compound & symmetry & case & functional & remark & result & measured \\
\hline
Zr2GePTe2 & P-4m2, no. 115 & fixed Zr2GeAsTe2 cell & r2SCAN+D3(BJ) & - & DOS within ~0.2 eV of E_F 0.297 states/eV per atom & - \\
Sr6In2O & Fm-3m, no. 225 & uniaxially strained by -1% along [111] & r²SCAN & - & DOS within ~0.2 eV of E_F 1.121 states/eV per atom; E_strained − E_unstrained 0.542 meV per atom; tension-positive uniaxial stress -0.531 GPa & - \\
VRh3 & Pm-3m, no. 221 & under biaxial strain of +0.8% in the (001) plane & PBEsol & doubtful: the average over energy may be far from the value at the Fermi level itself, and can even change the other way & DOS within ~0.2 eV of E_F 0.599 states/eV per atom & - \\
KIn2TiCl6 & R3, no. 146 & uniaxially strained by -2% along [1-100] & PBEsol & - & DOS within ~0.2 eV of E_F 0.696 states/eV per atom; electron spin polarization in an energy window around E_F 100 %; maximum local spin moment 0.870 Bohr magnetons & - \\
alpha′-Ag3In & Pm-3m & +1.2% uniaxial strain along [110] & LDA (VWN) & - & DOS within ~0.2 eV of E_F 0.298 states/eV per atom; mean Fermi velocity ⟨v_F⟩ 12.19 10⁵ m/s & - \\
Ni2In3 & P-3m1, no. 164 & uniaxially strained by +1.2% along [0001] & SG4 & - & DOS within ~0.2 eV of E_F 0.331 states/eV per atom; tension-positive uniaxial stress 2.163 GPa & - \\
Co4Al3Si & R3 & +3.6% shear strain between [1-100] and [0001] & LDA & - & DOS within ~0.2 eV of E_F 0.820 states/eV per atom & - \\
Fe4ZnGa3 & R-3m, no. 166 & uniaxially strained by -1.6% along [1-100] & PBEsol & - & DOS within ~0.2 eV of E_F 1.182 states/eV per atom; electron spin polarization in an energy window around E_F -74.35 %; maximum local spin moment 1.297 Bohr magnetons; E_strained − E_unstrained 1.886 meV per atom; tension-positive uniaxial stress -3.330 GPa & - \\
Mn2AlB2 MAB phase & Cmmm & +2% uniaxial strain along [001] & PBEsol & - & DOS within ~0.2 eV of E_F 0.559 states/eV per atom; electron spin polarization in an energy window around E_F 45.45 %; maximum local spin moment 0.436 Bohr magnetons; E_strained − E_unstrained 4.388 meV per atom; tension-positive uniaxial stress 7.207 GPa & unstrained Mn2AlB2 (Cmmm): ordered moment 0.71 μB (for Mn, 1.6 K, neutron powder diffraction) \\
Ti4RuAlC2 & P-6m2, no. 187 & fixed Zr4RuAlC2 cell & SCAN & - & DOS within ~0.2 eV of E_F 0.702 states/eV per atom & - \\
Ga2STe2 & R-3m, no. 166 & fixed Sb2STe2 cell & rev-vdW-DF2 & - & DOS within ~0.2 eV of E_F 0.610 states/eV per atom & - \\
Y3FeIn5 & P-62m, no. 189 & - & SOGGA & not the ground state & DOS within ~0.2 eV of E_F 0.829 states/eV per atom; electron spin polarization in an energy window around E_F -60.20 %; maximum local spin moment 1.814 Bohr magnetons & - \\
D03-ordered triiron aluminide & - & uniaxially strained by +1.5% along [110] & HSE06 & - & DOS within ~0.2 eV of E_F 0.343 states/eV per atom; electron spin polarization in an energy window around E_F -29.89 %; maximum local spin moment 2.891 Bohr magnetons & unstrained Fe3Al (Fm-3m): ordered moment 2.2 μB (for Fe, Fe_I site with eight Fe neighbours, ordered compound) \\
Ca2RuCoSn4 & Amm2, no. 38 & under biaxial strain of +1% in the (001) plane & PBEsol & - & DOS within ~0.2 eV of E_F 0.529 states/eV per atom; E_strained − E_unstrained 2.311 meV per atom; mean biaxial stress (tension positive) 1.713 GPa & - \\
Pt2FeNi & Imm2, no. 44 & - & r²SCAN & - & DOS within ~0.2 eV of E_F 0.568 states/eV per atom; mean Fermi velocity ⟨v_F⟩ 4.331 10⁵ m/s; electron spin polarization in an energy window around E_F -50.14 %; maximum local spin moment 3.248 Bohr magnetons & - \\
Sc2BC2 & I4/mmm, no. 139 & +1.5% (001) biaxial strain, out-of-plane dimension fixed & PBEsol & - & DOS within ~0.2 eV of E_F 0.379 states/eV per atom; E_strained − E_unstrained 5.754 meV per atom; mean biaxial stress (tension positive) 5.253 GPa & - \\
Lu3CAs & Cmcm, no. 63 & - & r²SCAN & - & DOS within ~0.2 eV of E_F 0.606 states/eV per atom & - \\
Cu2HfP2 & P-3m1, no. 164 & - & optB88-vdW & - & DOS within ~0.2 eV of E_F 0.124 states/eV per atom & - \\
Fe2AgIn3 & P4/mmm, no. 123 & - & r²SCAN & - & DOS within ~0.2 eV of E_F 0.647 states/eV per atom; electron spin polarization in an energy window around E_F -57.97 %; maximum local spin moment 2.544 Bohr magnetons & - \\
Pb2HgSSe2 & I4mm, no. 107 & - & PBEsol & - & DOS within ~0.2 eV of E_F 0.204 states/eV per atom & - \\
NaHf2Cl6 & P-31m, no. 162 & - & HSE06 & - & DOS within ~0.2 eV of E_F 0.607 states/eV per atom & - \\
NbAu4 & R-3m & - & HSE06 & - & DOS within ~0.2 eV of E_F 0.364 states/eV per atom & - \\
rock-salt mercuric oxide & - & P = 4 GPa & AM05 & - & DOS within ~0.2 eV of E_F 0.378 states/eV per atom; mean Fermi velocity ⟨v_F⟩ 3.362 10⁵ m/s & - \\
V3NiN & Pm-3m & on the lattice of V3PtN & LDA & - & DOS within ~0.2 eV of E_F 1.011 states/eV per atom; maximum local spin moment 0.000 Bohr magnetons & - \\
PbSiP2 & I-42d, no. 122 & fixed CdSiP2 cell & LAK & - & DOS within ~0.2 eV of E_F 0.151 states/eV per atom & - \\
Sc2CrCo3 & R-3m, no. 166 & - & WC & - & DOS within ~0.2 eV of E_F 0.811 states/eV per atom & - \\
V4Re5 & I4/mmm & - & r²SCAN & - & DOS within ~0.2 eV of E_F 0.566 states/eV per atom & - \\
InGa2P2Sb & Imm2, no. 44 & under biaxial strain of +1.5% in the (010) plane & PBEsol & - & DOS within ~0.2 eV of E_F 0.019 states/eV per atom; E_strained − E_unstrained 4.278 meV per atom; mean biaxial stress (tension positive) 1.939 GPa & - \\
Rh5Ni & P4/mmm, no. 123 & - & r2SCAN-L & - & DOS within ~0.2 eV of E_F 1.449 states/eV per atom & - \\
Ta6FeP2 & P-62m, no. 189 & +2.25% [1-100]/[11-20] shear strain & r²SCAN & - & DOS within ~0.2 eV of E_F 0.652 states/eV per atom; E_strained − E_unstrained 2.550 meV per atom; τ 2.334 GPa & - \\
WInO4 & Cmmm, no. 65 & uniaxially strained by +2% along [010] & AM05 & - & DOS within ~0.2 eV of E_F 0.220 states/eV per atom & - \\
CaLaN & P4/nmm, no. 129 & fixed BaLaN cell & optB88-vdW & - & DOS within ~0.2 eV of E_F 0.496 states/eV per atom & - \\